{"compound": "SrZrO2Te", "space_group": "P4mm", "method": "PBE0-1/3", "theoretical E_g^dir [eV]": 3.792}
{"compound": "rhombohedral NaYIn2Cl6", "space_group": "#146", "system": "at the lattice parameters of NaScIn2Cl6", "method": "evGW@r2SCAN", "theoretical E_g^dir [eV]": 6.207}
{"compound": "Pb5CdS5Se", "space_group": "P3m1", "system": "+2% uniaxial strain along [0001], other dimensions held", "method": "TPSS", "theoretical E_g^dir [eV]": 0.786}
{"compound": "rhombohedral MgSiO3 (magnesium metasilicate)", "space_group": "#155", "system": "at a pressure of 2 GPa", "method": "evGW0@r2SCAN", "theoretical E_g^dir [eV]": 8.995, "lab value": "MgSiO3 (enstatite, Pbca) at ambient pressure: band gap = 8.8 eV (300 K, normal-incidence specular reflectance)"}
{"compound": "tetragonal CuYTe2", "space_group": "#122", "method": "r2SCAN+SOC", "theoretical E_g^dir [eV]": 1.419}
{"compound": "monoclinic PbBrI", "space_group": "#11", "system": "under biaxial strain of -1% in the (100) plane", "method": "TASK", "theoretical E_g^dir [eV]": 3.976}
{"compound": "rhombohedral Mg4SeTe3", "space_group": "#160", "system": "under biaxial strain of -2.4% in the (0001) plane", "method": "GW (G0W0@r2SCAN)", "theoretical E_g^dir [eV]": 3.431}
{"compound": "tetragonal CaCrO4 (calcium chromate)", "space_group": "#141", "system": "at a pressure of 2.5 GPa", "method": "PBEsol+U", "theoretical E_g^dir [eV]": 2.379}
{"compound": "trigonal Ca2PH", "space_group": "#164", "method": "HSE06", "theoretical E_g^dir [eV]": 1.709}
{"compound": "ZrSiC2", "space_group": "P3m1", "method": "DD-RSH-CAM", "theoretical E_g^dir [eV]": 1.389}
{"compound": "ceria (CeO2)", "space_group": "Fm-3m", "system": "-1% biaxial strain in the (001) plane", "method": "EV93", "theoretical E_g^dir [eV]": 2.055, "lab value": "unstrained CeO2 (cubic fluorite, Fm-3m): smallest direct gap = 3.27 eV (powder, UV-vis absorption)"}
{"compound": "rhombohedral In3GaSe4", "space_group": "#160", "method": "MS-B86bl", "theoretical E_g^dir [eV]": 0.644}
{"compound": "Mg4Te3S", "space_group": "Cm", "method": "HSE06", "theoretical E_g^dir [eV]": 2.717}
{"compound": "tetragonal Rb2NaInF6", "space_group": "#87", "system": "under biaxial strain of +3.6% in the (110) plane", "method": "PBEsol", "theoretical E_g^dir [eV]": 5.311}
{"compound": "Ba3Bi2O5Se", "space_group": "P4/mmm", "system": "on the lattice of Ba3In2O5Se", "method": "HSE06", "theoretical E_g^dir [eV]": 2.184}
{"compound": "orthorhombic HgTe (mercuric telluride)", "space_group": "#59", "method": "HSE06", "theoretical E_g^dir [eV]": 0.476, "lab value": "HgTe (zincblende, F-43m): band gap = 0.0 eV (298 K, zero-gap, direct)"}
{"compound": "MgHg2ZnS4", "space_group": "I-42m", "method": "PBEsol0+SOC", "theoretical E_g^dir [eV]": 2.473}
{"compound": "c-zirconium oxide", "method": "r2SCAN", "theoretical E_g^dir [eV]": 4.269, "lab value": "ZrO2 (monoclinic, P21/c): smallest direct gap = 5.3 eV (electron energy loss spectroscopy)"}
{"compound": "InAlBSb3", "space_group": "Pmn21", "method": "optB88-vdW", "remark": "doubtful: the gap is so narrow that the bands may be crossed or inverted", "theoretical E_g^dir [eV]": 0.038}
{"compound": "triclinic Mg4HfGe3O12", "space_group": "#2", "method": "HLE17", "theoretical E_g^dir [eV]": 3.568}
{"compound": "monoclinic Ga2S2Te", "space_group": "#9", "system": "uniaxially strained by -3% along [100]", "method": "HSE06", "theoretical E_g^dir [eV]": 2.642, "strain-induced change in total energy [meV/atom]": 3.806, "applied uniaxial stress (σ > 0 for tension) [GPa]": -1.605}
{"compound": "Ge5SSe2Te2", "space_group": "R3m", "method": "HSE06", "theoretical E_g^dir [eV]": 0.854}
{"compound": "YNbO4", "space_group": "Cmmm", "method": "r2SCAN0", "theoretical E_g^dir [eV]": 5.125, "lab value": "YNbO4 (C2/c): band gap = 4.1 eV"}
{"compound": "rhombohedral RbBrF2", "space_group": "#166", "system": "ε_biax = -2.25% in the (0001) plane, all other strains zero", "method": "PBEsol", "theoretical E_g^dir [eV]": 2.925}